Computed values

Fe3C-type Pt3Si(001) surface, d_slab = 13.8 Å; PBEsol; surface energy per unit area: 2.0 J/m2
LaZnGe (I-4m2, tetragonal); MACE-MPA-0 (machine-learned potential); incompressibility: 66 GPa
TaNbVW, (110) film, about 11 Å thick, with Ti for the outermost Nb; r²SCAN; work function φ: 4.7 eV
RbMgAgTe2(100) surface (I-4m2, tetragonal), d_slab = 11.2 Å; r²SCAN; ionization potential (IP): 4.0 eV
Ba2PtInO6 (Fm-3m, cubic), P_O, 1 out of 24; SCAN+rVV10; electronic density of states near the Fermi level (within about 0.4 eV): 0.505 states/eV per atom
Y2Rh2In (Immm, orthorhombic); HSE06; electronic density of states near the Fermi level (within about 0.2 eV): 0.498 states/eV per atom
Ba3O2(110) surface (I41md, tetragonal), d_slab = 5.5 Å; TM (remark: doubtful: it includes the strain energy of another functional's geometry); surface energy per unit area: 0.3 J/m2
Mo2V3Co (R-3m, rhombohedral); WC; electronic density of states near the Fermi level (within about 0.4 eV): 1.301 states/eV per atom
CeCuAl (P-62m, hexagonal); PBEsol; lattice parameter a: 6.833 Å; lattice parameter c: 4.219 Å; vs expt.: a = 7.176, c = 4.198 Å
CrAl7 (Fm-3m, cubic), neutral V_Cr, 32-atom supercell, Al-rich conditions; revTPSS (remark: doubtful: it includes the strain energy of another functional's geometry); E_form: 0.5 eV
barite-type TlO4Cl(001) surface, d_slab = 11.2 Å; HSE06; surface energy per unit area: 0.1 J/m2
NbW4 (I4/m, tetragonal); HSE06; electronic density of states near the Fermi level (within about 0.4 eV): 0.318 states/eV per atom